Calculations on Ir (applied [001]–[110] shear of +2.25%) with DFT-PBEsol yield a resistivity at 300 K of 4.4 μΩ cm. Experimentally, unstrained Ir (Fm-3m) has a resistivity of 5.3 μΩ cm (293 K).
Calculations on GaAs with DFT-PBEsol yield a volume of 22.7 Å³/atom. Measurements on it find a volume of 22.59 Å³/atom (diffraction).